Calculated properties

Li2MgSiTe4 in I-42m, #121
functional: OFR2
heat of formation: -0.65 eV per atom

AlNb2Ru3 in Cmmm, #65
functional: optB88-vdW
heat of formation: -0.42 eV per atom

Hf2SiGeO8 in I-4m2
functional: DFT (r2SCAN)
heat of formation: -3.20 eV per atom

lanthanum trialuminide in Pmmn, #59
functional: r2SCAN+SOC
heat of formation: -0.44 eV per atom
lab value: LaAl3 (P63/mmc): formation enthalpy = -176 kJ/mol (powder, direct calorimetry)

AgAlAu3 in Cm, #8
functional: PET-OMAD-S (machine-learned potential)
heat of formation: -0.21 eV per atom

HMgRaSb in P3m1, #156
functional: hybrid DFT (HSE06)
heat of formation: -0.79 eV per atom

MnMo2Re in F-43m, #216
functional: MACE-MPA-0 (machine-learned potential)
remark: not the ground state
heat of formation: 0.07 eV per atom

O6Si2Zr in C2/m, #12
functional: DFT (LDA)
remark: doubtful: it includes the strain energy of another functional's geometry
heat of formation: -3.27 eV per atom

SrNiSn2Si in I4mm
functional: DFT (r2SCAN)
heat of formation: -0.41 eV per atom

CdPt3 in Cmmm, #65
functional: rev-vdW-DF2
heat of formation: -0.19 eV per atom

Ce3GaN in Pm-3m, #221
functional: DFT (PBEsol)
heat of formation: -0.80 eV per atom

AgLiSe in F-43m, #216
functional: DFT (r2SCAN)
heat of formation: -0.63 eV per atom

ordered In0.8Al0.2P in Imm2, #44
functional: DFT (r2SCAN)
heat of formation: -0.44 eV per atom

In4NSb3 in Pmm2, #25
functional: hybrid DFT (HSE06)
heat of formation: 0.04 eV per atom

Cu3TaSe3Te in R3m
functional: r2SCAN+D3(BJ)
remark: doubtful: it includes the strain energy of another functional's geometry
heat of formation: -0.48 eV per atom

strontium zinc oxide in Pnma, #62
functional: r2SCAN+D3(BJ)-ATM
heat of formation: -2.36 eV per atom